Formula  Symmetry  Case  Method  Remark  Calculated smallest direct gap [eV]  experiment
chalcopyrite Ga0.5Al0.5As  -  -  HSE06  -  2.078  -
Cs2SbTl (100)  Imm2  11.5 Å slab  HISS+SOC  -  0.519  -
fluorite CaF2 (311)  -  21.2 Å slab  r²SCAN  -  6.634  bulk CaF2 (Fm-3m): smallest direct gap 12.1 eV (far-UV reflectance)
GaAlNSb  Cc  (010) surface, 7.5 Å film  HSE06  -  1.254  -
BeMgTe4Zn2 (11-20)  P3m1  10.6 Å slab  HSE06  -  3.012  -
2H-Te2W  P63/mmc  freestanding sheet, thickness of 4 layers  LDA (VWN)  -  0.978  -
CaInClBr2  Cmcm  -  HSE06  -  4.352  -
Hf3S4Se2  P31m  sheet, 2 layers  HSEsol  -  2.276  -
pyrite-type N2Pt (001)  -  4.8 Å slab  PBEsol  doubtful: the gap is so narrow that the bands may be crossed or inverted  0.063  -
BrLiO2Po (010)  P21/m  6.1 Å slab  HSEsol  -  3.832  -
YSc2N3  Pmmn  (100) surface, 9.7 Å film  HISS  -  2.089  -
AlFrPo2 (001)  C2/c  12.3 Å slab  HSE06  -  2.336  -